Computed values

* TiVO4 (Pmc2_1), (001) biaxial strain, ε = -0.75%: GGA-PBEsol cell volume per atom 15.7 A^3/atom
* TaWMo2Si2Ge6 (Imm2): r²SCAN cell volume per atom 14.9 A^3/atom
* Ni5B2 (Cmmm): HSE N(E) within ~0.2 eV of EF 0.316 states/eV per atom, DOS spin polarization near EF -24.86 %, max. atomic spin moment ms 1.040 μB
* TiSn2 (Fddd): GGA-PBEsol θD from the mean sound velocity 274.2 K
* Mn2NiIn3 (P4/mmm), +3% biaxial strain in the (110) plane: GGA-PBEsol calculated energy band gap 0.00 eV
* NpBr4 (I41/amd): HISS max. atomic spin moment ms 2.975 μB
* TiNbV2N4 (P4/mmm): PET-OMat-S (machine-learned potential) (remark: without LO-TO splitting) highest optical phonon frequency at Γ 575 1/cm
* plutonium diselenide (P4/nmm), (001)-plane biaxial strain: +1.5%, cell clamped out of plane: r²SCAN N(E) within ~0.2 eV of EF 0.619 states/eV per atom, DOS spin polarization near EF 74.39 %, max. atomic spin moment ms 5.014 μB, strain energy 5.598 meV atom⁻¹, average of the two in-plane principal stresses (tension taken as positive) 2.661 GPa
* SnZnGe2O6 (R3), R3 order with 29% unlike pairs: SevenNet-l3i5 (machine-learned potential) highest Γ-point phonon frequency of the simulation cell 658.1 1/cm, relative energy taking the R3 atomic ordering with 100% unlike-species pairs as zero -38.09 meV atom⁻¹
* Sn2PtTe6 (P-3m1): r²SCAN+rVV10 N(E) within ~0.2 eV of EF 0.331 states/eV per atom, Voigt–Reuss–Hill shear modulus 13.79 GPa, polycrystalline Young's modulus (Hill) 36.49 GPa, second-order elastic constant C11 92.03 GPa, second-order elastic constant C12 39.96 GPa, second-order elastic constant C13 19.98 GPa
* BaBi2Al2O7 (R32), -3% uniaxial strain along [0001], other dimensions held: TPSS calculated Eg (direct) 3.555 eV
* Lu3CuO6 (P-1), uniaxial strain ∥ [010]: -3%: r²SCAN (remark: doubtful) directionally averaged hole effective mass (harmonic mean) 1.246 mₑ
* CoPd2IrGe8 (C2), at 6 GPa: LAK N(E) within ~0.4 eV of EF 0.256 states/eV per atom
* AgNi2AlTe4 (I-42m): MACE-MPA-0 (machine-learned potential) Voigt–Reuss–Hill shear modulus 17.50 GPa, polycrystalline Young's modulus (Hill) 47.53 GPa, second-order elastic constant C11 74.22 GPa, second-order elastic constant C12 51.40 GPa, second-order elastic constant C13 46.30 GPa, second-order elastic constant C33 66.89 GPa
* CsCl-type IrAl, (111)-plane biaxial strain: +1.5%, cell clamped out of plane: HSE (remark: doubtful) avg. Fermi velocity vF 6.166 10⁵ m/s
* NiAs-type chromium monosulfide, lattice fixed to that of TiS: r²SCAN second-order elastic constant C12 -1.80 GPa, second-order elastic constant C13 -26.92 GPa, second-order elastic constant C33 98.03 GPa, second-order elastic constant C44 45.12 GPa, max. atomic spin moment ms 3.364 μB, longitudinal sound speed in the polycrystalline material 4.476 km s⁻¹; vs experiment: unstrained CrS (monoclinic, C2/c): ordered moment 3.4 μB (for Cr, neutron diffraction)
* Ga4In3N7 (R3m): GGA-PBEsol bulk modulus K 158 GPa
* AlGa3Sb2As2 (R3m): MACE-MPA-0 (machine-learned potential) second-order elastic constant C44 23.46 GPa, Hill-averaged Poisson ratio 0.281, Vickers hardness (empirical model) 4.092 GPa, longitudinal sound speed in the polycrystalline material 4.255 km s⁻¹, S-wave velocity of the polycrystalline material 2.347 km s⁻¹, θD from the mean sound velocity 261.0 K
* Ta5Cr4Ni (P4/mmm): HSE cell volume per atom 14.5 A^3/atom
* MgCu2TiTe4 (Pmm2): r²SCAN cell volume per atom 28.8 A^3/atom
* Lu6In2O (Fm-3m), (001) biaxial strain, ε = +2%: r²SCAN D_calc 10.09 g/cc, avg. NN distance rNN 2.577 Å, shortest In nearest-neighbour distance 3.333 Å, d_max from In to its first coordination shell 3.394 Å, lattice strain perpendicular to the (001) planes -1.672 %
* Mg4Zr4CuPd7 (Cm): HSE calculated energy band gap 0.00 eV
* SrPbCo4C4 (I422): r²SCAN formation energy 0.44 eV atom⁻¹
* TiNi2Ga (P4/mmm), +1.6% biaxial strain in the (001) plane: HSE calculated energy band gap 0.00 eV
* C22H14N2O2S (C2/c), (100) biaxial strain, ε = -0.8%: rVV10 cell volume per atom 10.2 A^3/atom; vs experiment: unstrained C22H14N2O2S (C2/c): volume 10.67 Å³/atom (293 K, diffraction)
* Mg3OSe2 (Immm): DFT-LDA (remark: doubtful: it includes the strain energy of another functional's geometry) formation energy -1.61 eV atom⁻¹
* Ba3SrGe2O8 (Amm2): GGA-PBEsol formation energy -2.50 eV atom⁻¹
* LaAlPAs (Cm): B1WC calculated energy band gap 0.73 eV
* GdYSb2 (R-3m), on the lattice of GdYAs2: GGA-PBEsol N(E) within ~0.2 eV of EF 0.182 states/eV per atom, avg. Fermi velocity vF 6.790 10⁵ m/s, DOS spin polarization near EF -1.44 %, max. atomic spin moment ms 6.788 μB
* Ca2VO4 (Pbam), no spin: r²SCAN cell volume per atom 11.9 A^3/atom
* CdHg2S2Se (Cmc21): DFT-LDA (remark: doubtful: it includes the strain energy of another functional's geometry) formation energy -0.40 eV atom⁻¹
* MgSn2HgSe4 (P2/m): PET-OMat-S (machine-learned potential) bulk modulus K 52 GPa